DFT results

formula	space group	case	measured	method	remark	result
CuAu-ordered In0.5Ga0.5Sb	-	-	-	PBE	without LO-TO splitting	highest-frequency Γ mode without LO–TO splitting 194 cm-1
ordered In0.5GaAl0.5O3	Cm	-	-	PBE	doubtful	directional harmonic mean hole mass ⟨1/m_h*⟩⁻¹ 3.765 m_0
Cd3SSe2	R3	ε_biax = +3% in the (0001) plane, all other strains zero	-	r2SCAN	-	mean nearest-neighbor separation 2.643 Å; minimum first-shell distance around Se 2.682 Å; maximum distance from Se to its first-shell neighbors 2.730 Å
Ni2Al	P-3m1	+3% [11-20] uniaxial strain	-	r2SCAN	-	mean transverse normal strain -1.176 %
TiSiC2	P6_3mc	biaxially strained by +3% in the (0001) plane	-	PBEsol	-	calculated band gap 1.25 eV
Pt3PdGe2Si2	Pm	+1.6% strain along the [001] axis, no transverse cell relaxation	-	MS2	-	DOS near E_F (about ±0.2 eV) 0.259 states/eV per atom
HfTlAlP2	P-4m2	-	-	r²SCAN+rVV10	-	DOS near E_F (about ±0.2 eV) 0.730 states/eV per atom
ZnLiAl	P4mm	-	-	PBEsol	-	formation energy 0.01 eV/atom
CuGaSTe	R3m	-	-	PET-MAD-S 1.6+D3(BJ) (machine-learned potential)	without LO-TO splitting	highest-frequency Γ mode without LO–TO splitting 387 cm-1
Fe2Co7Ni	P3m1	-	-	PET-OMat-S (machine-learned potential)	-	formation energy 0.03 eV/atom
ordered Ge0.75Si1.25C	Pm	-	-	PBE	-	atomic volume 13.8 Å3/atom
Li2PdCd	Fm-3m	-	-	LDA	-	atomic volume 13.9 Å3/atom
CuAu-ordered GaAlN2	P-4m2	-	-	LDA	doubtful: it includes the strain energy of another functional's geometry	energy relative to the R3m ordering -5.533 meV/atom
NaCl-type CaSe	-	applied [001]–[110] shear of +2.25%	unstrained CaSe (Fm-3m): static permittivity = 7.8	PBEsol	-	static dielectric constant 12.0
CdI2-type CoBr2	-	ferromagnetic (10-11) sheets with alternating magnetization	-	LDA	doubtful	energy relative to the ferromagnetically initialized state -106.8 meV per Co atom
Ba4TeSe3	Pm-3m	-	-	LAK	-	Hill-averaged shear modulus G_H 21.55 GPa; Young's modulus E in the Hill approximation 54.03 GPa; elastic modulus C11 82.98 GPa; elastic modulus C12 13.38 GPa; elastic modulus C44 15.47 GPa
MnCo2Pd	P4mm	+3% [110] uniaxial strain	-	PBE	-	DOS near E_F (about ±0.2 eV) 0.751 states/eV per atom; average v_F 2.856 10⁵ m/s; DOS spin polarization near E_F -52.46 %; largest local magnetic moment (spin contribution) 3.444 Bohr magnetons
β-GaS	-	biaxially strained by -0.75% in the (0001) plane	unstrained GaS (P63/mmc): volume = 21.57 Å³/atom (diffraction)	PBE+D3(BJ)	-	atomic volume 21.2 Å3/atom
ordered Rb0.5Na0.5H2N	Pm	at 3 GPa	-	HSE06@PBE	-	calculated band gap 3.22 eV
ordered Sn0.25Si0.75O2	C2	-	-	GW (G₀W₀@PBE)	-	calculated minimum direct band gap 6.597 eV
beta-FeB	Pnma	ε_biax = +1.6% in the (001) plane, all other strains zero	unstrained FeB (Pnma): saturation moment per atom = 0.56 μB (extrapolated to 0 K)	LDA	-	net spin moment 0.55 μ_B/atom
CuCl2	P4/mmm	-	CuCl2 (C2/m): formation enthalpy = -220.1 kJ/mol (298 K)	PET-MAD-S 1.6 (machine-learned potential)	doubtful: it includes the strain energy of another functional's geometry	formation energy -0.43 eV/atom
rutile HfO2	-	-	HfO2 (phase not stated): electronic permittivity = 4 (refractive index squared), refractive index = 1.95 (infrared)	PBEsol	-	orientationally averaged electronic relative permittivity ε_r,∞ 4.612; long-wavelength refractive index n_∞ averaged over polarisation directions 2.147; birefringence (n_e − n_o) 0.125
InAl3C3	P-6m2	+1.5% uniaxial strain along [1-100]	-	PBEsol	-	mean transverse normal strain -0.504 %
TiGe2O6	C222	-	-	SevenNet-0 (machine-learned potential)	-	formation energy -2.11 eV/atom
VPt3	Pm-3m	-	-	PBEsol	-	lowest optical phonon frequency at Γ (imaginary shown as negative) 114.3 cm-1
SbSe3	P4/mmm	-	-	r2SCAN	doubtful	average v_F 10.76 10⁵ m/s
Sc2AgSn	F-43m	-	-	MACE-MPA-0 (machine-learned potential)	doubtful: the cell is unstable against strain in DFT	elastic modulus C11 33.92 GPa; elastic modulus C12 63.73 GPa; elastic modulus C44 9.71 GPa
Fe3NiSb4	P2/m	-	-	PBEsol	doubtful	mean first-shell distance at the Sb site 2.697 Å
LiAg7	Fm-3m	-	-	SCAN	-	atomic volume 16.8 Å3/atom
Ir2Pt2GeSi3	Pm	+2% biaxial strain in the (001) plane	-	PBE	-	DOS near E_F (about ±0.2 eV) 0.163 states/eV per atom; E_strain 11.26 meV/atom; mean in-plane stress (negative in compression) 5.758 GPa
zinc-blende CdS	F-43m	-	CdS (P63mc): transverse speed of sound = 1.79 km/s, Debye temperature = 215 K (from elastic constants, low-temperature limit, T = 0); CdS (hexagonal, P63mc): Poisson's ratio = 0.38 (polycrystal, 293 K); CdS (wurtzite, P63mc): longitudinal speed of sound = 4.24 km/s	PBEsol	-	Hill-averaged Poisson ratio 0.364; longitudinal sound velocity v_l (polycrystalline) 4.177 km/s; polycrystalline shear wave velocity 1.930 km/s; Debye temperature (elastic) 222.2 K